[rVV10] TiAlI6 (R3), on the lattice of TiCrI6: bulk modulus = 21 GPa
[PBE] InLuLi2O4 (I-4m2): bulk modulus = 92 GPa
[PBE+D3(BJ)] K3SI (R3): bulk modulus = 13 GPa
[PBE] trigonal tellurium: bulk modulus = 21 GPa [experiment: bulk modulus = 23.3 GPa (298 K)]
[PBE] ordered LaSb0.25P0.75 (Pm-3m): bulk modulus = 67 GPa
[r2SCAN] rock-salt YSb (Fm-3m): bulk modulus = 64 GPa [experiment: bulk modulus = 58 GPa]
[GFN1-xTB (tight binding)] Ru (Fm-3m), at 4 GPa: bulk modulus = 238 GPa [experiment: Ru (P63/mmc) at ambient pressure: bulk modulus = 310.6 GPa (single crystal, 298 K, Reuss value from single-crystal elastic constants)]
[PET-OMAD-S (machine-learned potential)] TaMg14Ca (P-6m2): bulk modulus = 39 GPa
[PBEsol] zinc monoxide (F-43m): bulk modulus = 145 GPa [experiment: ZnO (zincite, P63mc): bulk modulus = 143.5 GPa (single crystal, 298 K, adiabatic)]
[MACE-MPA-0 (machine-learned potential)] Ni3CoGeSi3 (Pm): bulk modulus = 161 GPa
[rev-vdW-DF2] 1T-HfSe2 (P-3m1): bulk modulus = 37 GPa
[PBE] rocksalt columbium carbide (Fm-3m), cell parameters taken from NbN: bulk modulus = 359 GPa [experiment: unstrained NbC (NaCl type, Fm-3m): bulk modulus = 311 GPa]
[SevenNet-l3i5 (machine-learned potential)] ordered Si0.5Ge0.5 (P3m1): bulk modulus = 79 GPa
[PBEsol] SnSiO4 (I41md): bulk modulus = 216 GPa
[PET-OMat-S (machine-learned potential)] RuNiAg2 (P4/mmm): bulk modulus = 132 GPa
[SevenNet-l3i5 (machine-learned potential)] Nb2TaCaO6 (Amm2): bulk modulus = 135 GPa
[PBE] ordered TiGa0.5Al0.5 (Cmmm): bulk modulus = 116 GPa
[SevenNet-l3i5 (machine-learned potential)] ordered ScIn0.5Al0.5O3 (R3): bulk modulus = 172 GPa
[rigid-ion Morse (force field)] MgZn6O7 (R3m): bulk modulus = 147 GPa
[SevenNet-l3i5 (machine-learned potential)] Ru3PdGeSi3 (Pm): bulk modulus = 172 GPa
[PBE+D3(BJ)] ordered InSe0.75S0.25 (P3m1): bulk modulus = 28 GPa
[MACE-MPA-0 (machine-learned potential)] ordered Li3OCl0.5I0.5 (P4/mmm): bulk modulus = 44 GPa
[EAM (force field)] iron palladium (Pm-3m) (remark: not the ground state): bulk modulus = 170 GPa
[r2SCAN] magnesium silicon nitride (P3m1): bulk modulus = 164 GPa [experiment: MgSiN2 (Pna21): bulk modulus = 184 GPa (powder)]